{"formula": "wurtzite cadmium(II) sulfide", "case": "at a pressure of 4 GPa", "xc": "Stillinger-Weber (force field)", "mean atomic volume [Å3/atom]": 23.4, "experiment": "CdS (P63mc) at ambient pressure: volume = 25.12 Å³/atom (diffraction)"}
{"formula": "WSeO6", "sg": "Fm-3m", "xc": "DFT-LDA", "ΔH_f [eV atom⁻¹]": -1.19}
{"formula": "In3GaP4", "sg": "P-43m", "xc": "GGA-PBE", "mass per unit volume [g/cm³]": 4.477, "mean NN distance [Å]": 2.477, "a-axis lattice constant [Å]": 5.844, "P-site bond length averaged over the 4 nearest neighbours [Å]": 2.532}
{"formula": "Fe2Co3Pt3 intermetallic", "sg": "P-4m2", "case": "uniaxial strain ∥ [001]: -1.2%", "xc": "GGA-PBE", "electronic DOS in a window of about ±0.2 eV centered on the Fermi energy [states/eV per atom]": 0.801, "electron spin polarization in an energy window around E_F [%]": -52.71, "maximum site-projected spin moment [μ_B]": 2.983, "strain energy per atom [meV atom⁻¹]": 0.927, "longitudinal stress in uniaxial tension (+) or compression (−) [GPa]": -1.919}
{"formula": "H2CdO2", "sg": "P-3m1", "case": "-0.5% uniaxial strain along [0001]", "xc": "PBE+D3(BJ)", "a-axis lattice constant [Å]": 3.555, "unit-cell parameter c [Å]": 4.560, "mass per unit volume [g/cm³]": 4.870, "mean NN distance [Å]": 1.247, "minimum first-shell coordination distance d_min of Cd [Å]": 2.331, "d_max from Cd to its first coordination shell [Å]": 2.331, "experiment": "unstrained H2CdO2 (CdI2 type, P-3m1): a = 3.48, c = 4.67 Å; unstrained H2CdO2 (hexagonal, P-3m1): density = 4.79 g/cm³"}
{"formula": "Ge2SbGaTe5", "sg": "P3m1", "case": "at a pressure of 2 GPa", "xc": "GGA-PBEsol", "electronic DOS in a window of about ±0.2 eV centered on the Fermi energy [states/eV per atom]": 0.281}
{"formula": "matlockite PbFCl", "xc": "rev-vdW-DF2", "computed minimum direct band gap [eV]": 3.419, "experiment": "band gap = 5.2 eV (single crystal, reflection spectroscopy)"}
{"formula": "ScCsSeTe", "sg": "Pmm2", "xc": "GGA-PBE", "mean atomic volume [Å3/atom]": 44.4}